First-principles data

Within r2SCAN+SOC, Ga1 P1 Pt5 [P4/mmm] (uniaxial strain ∥ [110]: -1.5%) is found to have a cell volume per atom of 15.0 Å³/atom.
Within DFT-LDA, K1 Na1 O1 [P4/nmm] is found to have a cell volume per atom of 15.2 Å³/atom.
Se1 Te2 Zn3 [P3m1] was studied in vdW-DF-cx, where its cell volume per atom equals 27.2 Å³/atom.
Within PET-OMat-S (machine-learned potential), Hg2Cu3S5 [R3m] is found to have a cell volume per atom of 20.8 Å³/atom.
Within DFT (PBEsol), Al2 As1 P1 [P3m1] (-1.2% (0001) biaxial strain) is found to have a cell volume per atom of 21.3 Å³/atom.
Within vdW-DF2, CuNb2Sb3 [P-4m2] is found to have a cell volume per atom of 22.5 Å³/atom.
Within SG4, Ba1 Sn2 Sr1 Zn2 [P3̄m1] is found to have a cell volume per atom of 28.7 Å³/atom.
Within PET-MAD-S 1.6 (machine-learned potential), As2 In6 N3 P1 [P31m] (external pressure of 4 GPa) is found to have a cell volume per atom of 20.2 Å³/atom.
Within DFT (PBEsol), Ag1 Al1 Se2 [P4̄m2] (-0.75% (001) biaxial strain) is found to have a cell volume per atom of 23.9 Å³/atom. In the lab, unstrained Ag1 Al1 Se2 (I-42d) shows a volume of 23.83 Å³/atom (diffraction).
Within PET-OMAD-S+D3(BJ) (machine-learned potential), Al1 As3 Ga4 Sb2 [R3m] is found to have a cell volume per atom of 24.2 Å³/atom.
Within HSE12, Cu1 O3 Sr2 [Immm] (+2.4% (001) biaxial strain) is found to have a cell volume per atom of 14.9 Å³/atom. Experiment gives unstrained Cu1 O3 Sr2 (Immm) a volume of 14.54 Å³/atom (diffraction).
Cs4Ca2Te3S [Cm] was studied in PET-OMat-S (machine-learned potential), where its cell volume per atom equals 48.3 Å³/atom.
Within DFT (PBEsol), Al2 Ga1 N4 Sc1 [Cm] (uniaxial strain ∥ [001]: -2%) is found to have a cell volume per atom of 11.5 Å³/atom.
Cl [P2₁/c] (external pressure of 4.5 GPa) was studied in BEEF-vdW, where its cell volume per atom equals 23.7 Å³/atom. Measurements on Cl (Cmce) at ambient pressure find a volume of 27.89 Å³/atom (55 K, diffraction).
Within r2SCAN+SOC, Ca2 La2 Ru1 [P4/mmm] is found to have a cell volume per atom of 35.7 Å³/atom.
Cd1 Se2 Te6 Zn7 [Pmm2] (+1.6% (010) biaxial strain) was studied in DFT (r2SCAN), where its cell volume per atom equals 28.4 Å³/atom.